Simulation summary

At the PBEsol level, the Au2Ti(110) surface [I4/mmm, no. 139] (9.7 Å thick film) shows an E_vac − E_F of 4.78 eV.

According to PBE, the Al2CS(11-20) surface [R3m, no. 160] (10.4 Å thick film) has an average nearest-neighbor distance ⟨d_NN⟩ of 2.019 Å, a z_max − z_min of the slab's atomic positions of 9.164 Å and a shortest interatomic distance d_min of 1.848 Å.

According to HSE06@PBE, a neutral Se vacancy in a sheet of Sb2Se2Te (35-atom cell) has an ionisation energy of 5.09 eV.

According to optB86b-vdW, the B20 nickel monosilicide(001) surface (6.8 Å thick film) has an E_vac − E_F of 4.77 eV. When NiSi (Pnma) is measured, the work function is 4.82 eV.

At the PBEsol level, a Re dopant on an Os site in OsCaSrH6 [F-43m, no. 216] (1 of 4 replaced) shows a ΔE_sub of 2.11 eV.

According to PBE0@PBE, the hexagonal germanium dioxide(0001) surface (5.7 Å thick film) has a computed electronic band gap of 4.38 eV. Experiment gives bulk GeO2 (hexagonal, quartz type, P3121) a band gap of 6.6 eV.

At the HSEsol level, Cs2ZrCl6 [Fm-3m] shows a computed electronic band gap of 4.96 eV. Measurements on Cs2ZrCl6 (Fm-3m) find an optical gap of 4.77 eV (nanostructure, UV-visible absorption onset).

At the PBE level, GeSi3 [P3m1, no. 156] shows a lattice parameter a of 3.901 Å and a cell parameter along the c axis of 19.36 Å.

At the PBE+D3(BJ) level, a Mg dopant on a Sb site (site 1 of 2) in Bi2Sb2STe5 [Cm, no. 8] (1 of 6 replaced) shows a lattice parameter a of 7.334 Å, a b-axis lattice constant of 4.244 Å, a cell parameter along the c axis of 19.72 Å, a mean distance between the dopant and its 6 nearest neighbours of 2.969 Å and a change in cell volume per atom of -1.319 %.

At the HSE06 level, a nanosheet of BiSbTe3 [R3m, no. 160] (2-layer stack) shows a computed minimum direct band gap of 0.732 eV.

According to WC, the (100) surface of TiW4 [C2/m] (12.9 Å film) has a computed electronic band gap of 0.00 eV.

At the PBE+D3(BJ) level, a sheet of ZnSe [P4/nmm] (2 layers) shows an energy of cleavage of 0.40 J/m2.

According to PBEsol, TiZrSrBaO6 [Pmmm, no. 47] has a m_e* of 0.58 m₀.

At the PBEsol level, the PdMnTe2(11-20) surface [P-3m1, no. 164] (8.3 Å thick film) shows a surface energy of 0.54 J/m2.

At the r2SCAN+SOC level, a neutral Zr vacancy in Hf3Zr2N5 [R-3m] (30-atom cell, from the pure elements) (remark: doubtful: it includes the strain energy of another functional's geometry) shows an E_form of 2.22 eV.

At the PBEsol level, Al3Ga3Pt2Pd2La2 [P-3m1, no. 164] shows a volume per atom of 18.1 Å³/atom.

According to PET-MAD-S 1.6 (machine-learned potential), Al5As3Sb2 [Cm, no. 8] has a compression modulus of 60 GPa.

According to PBEsol, a Ga dopant on an In site in ε-InAu3 (25% Ga-doped) (remark: doubtful) has a DOS within ~0.4 eV of E_F of 0.318 states/eV per atom.

At the PBEsol level, the (001) surface of rock-salt ZnO [Fm-3m] (8.5 Å film) shows a computed electronic band gap of 0.76 eV. Measurements on bulk ZnO (P63mc) find a band gap of 3.4 eV (298 K).

At the PBE+D3(BJ) level, a nanosheet of NbOBrI [C2, no. 5] (layer count 1) shows an energy of cleavage of 0.28 J/m2.

At the SevenNet-0 (machine-learned potential) level, the (001) surface of C54 TiSi2 [Fddd] (6.4 Å film) shows a surface energy of 1.33 J/m2.

At the MACE-MPA-0 (machine-learned potential) level, a nanosheet of LaLuTe6 [Amm2, no. 38] (layer count 1) (remark: doubtful: it includes the strain energy of another functional's geometry) shows an E_f of -0.98 eV atom⁻¹.

According to HSE06@PBE, InLuO3 [R-3, no. 148] has a computed minimum direct band gap of 4.762 eV.

At the PBE level, a Ga dopant on a Si site in AlY2Si2 [C2/m, no. 12] (1 of 14 replaced) shows a DOS within ~0.4 eV of E_F of 0.469 states/eV per atom.